Q: What does GGA-PBE give for a 2D sheet of TiS<sub>3</sub>?
A: The ionization energy is 5.48 eV.

Task: estimate the r²SCAN+D3(BJ) result for monoclinic InTe (C2/m).
Answer: theoretical band gap 0.36 eV
In experiments on InTe (I4/mcm), the band gap is 0.22 eV (polycrystal, optical absorption).

Q: What does PBE+D3(BJ) give for rhombohedral Ga<sub>4</sub>TeSe<sub>2</sub>S (R3m)?
A: The volume is 25.0 Å3/atom.

Task: estimate the GGA-PBE result for trigonal ordered CdS<sub>0.75</sub>Se<sub>0.25</sub> (P3m1) (biaxially strained by -1% in the (0001) plane) (remark: doubtful).
Answer: total (electronic + ionic) dielectric constant 10.4

Task: estimate the GGA-PBEsol result for orthorhombic Ag<sub>2</sub>In<sub>2</sub>TeSe<sub>3</sub> (Fmm2).
Answer: volume 28.6 Å3/atom

Q: What does GGA-PBE give for tetragonal Sr<sub>2</sub>MgWO<sub>6</sub> (biaxially strained by -1.2% in the (001) plane)?
A: The total (electronic + ionic) dielectric constant is 21.3.

Task: estimate the PET-OMat-S (machine-learned potential) result for rhombohedral TiVO<sub>3</sub> (R3c).
Answer: volume 10.9 Å3/atom

Q: What does MACE-MPA-0 (machine-learned potential) give for TaCrAlC (P-3m1)?
A: The volume is 13.0 Å3/atom.

Task: estimate the GGA-PBE result for trigonal CaMg<sub>2</sub>N<sub>2</sub> (P-3m1).
Answer: volume 13.4 Å3/atom

Q: What does DFT-LDA give for CdCl2-type NiCl2 (R-3m)?
A: The maximum local spin moment is 1.353 Bohr magnetons.
Experimentally, it has an ordered moment of 2.11 μB (CdCl2 type, for Ni).

Task: estimate the GGA-PBE result for Hf3ZrO8 (P-42m) (-0.5% uniaxial strain along [001]).
Answer: E<sub>strain</sub> 0.290 meV/atom and uniaxial stress σ (positive in tension) -1.309 GPa

Task: estimate the DFT-LDA result for Sr2ZrRuO6 (P4/mmm).
Answer: spin polarization around the Fermi energy 5.65 %